LiSb3O4Br2 (space group Amm2), (100) in-plane biaxial strain of +2% by r2SCAN+D4+SOC => calculated bandgap 1.9 eV
Cu4Ag2Al9 (space group C2/m) by PBEsol => V/N 15 Å³/atom
In3GaAl2As6 (space group Cm), (001) in-plane biaxial strain of +1.2% by HSE06 => calculated bandgap 1.1 eV
K2CuC2O6 (space group Fdd2), under 6 GPa by AM05 => largest single-site spin moment (m_max) 0.530 μB
tungsten telluride (space group P-6m2), -1.5% biaxial strain in (0001), no Poisson relaxation by HSE06 => calculated bandgap 1.3 eV [measured: WTe2 (1T' monolayer, Pmn21): band gap 0.06 eV (monolayer, film, doped, ARPES)]
Ge2Sn2STe3 (space group Pmmm) by PET-OMAD-S (machine-learned potential) => Voigt–Reuss–Hill shear modulus 25.59 GPa, Young's modulus (Voigt–Reuss–Hill average) 65.80 GPa, Hill-averaged Poisson ratio 0.286, polycrystalline longitudinal elastic wave velocity v_l 3.707 km/s, polycrystalline shear wave velocity 2.030 km/s, elastic Debye temperature θ_D 225.6 K
M'-lutetium tantalate (space group P2/c), (100) in-plane biaxial strain of +2% by HSE06 => calculated bandgap 5.8 eV
ScZnBi (space group I4/mmm) by r²SCAN => heat of formation -0.4 eV atom⁻¹
Heusler Co2MnGa by PET-OMat-S (machine-learned potential) => V/N 12 Å³/atom
monoclinic SrBiO3, +3% biaxial strain in (010), no Poisson relaxation by HSE06 => lowest photon energy hν with α ≥ 10 μm⁻¹ 1.960 eV, reflectivity at 589 nm 42.28 %, index of refraction at 589 nm 3.867, Im(ñ) at 589 nm 1.764, index of refraction at 193 nm 2.269, Im(ñ) at 193 nm 1.199
magnesium boron nitride (space group P4/mmm), (100) in-plane biaxial strain of -0.75% by HSE06 => cell length c 7.800 Å, ρ_calc 2.845 g cm⁻³, mean NN distance 1.740 Å, d_min(Mg–first shell) 2.002 Å, d_max from Mg to its first coordination shell 2.241 Å, strain along the (100) plane normal 0.190 % [measured: Mg3BN3 (hexagonal, Mg3BN3(I), low-pressure phase, P63/mmc): density 2.39 g/cm³]
In4GaSb2As3 (space group Cm) by r²SCAN => V/N 30 Å³/atom